DFT results

| Crystal | Space group | Case | observed | Theory | V/N [A^3/atom] |
|---|---|---|---|---|---|
| orthorhombic HfV3Si4 (hafnium vanadium silicide) | Pmm2, #25 | -1% biaxial strain in the (100) plane | - | PBE | 14.4 |
| rock salt lithium bromide | - | - | volume = 20.81 Å³/atom (diffraction) | PBE | 21.1 |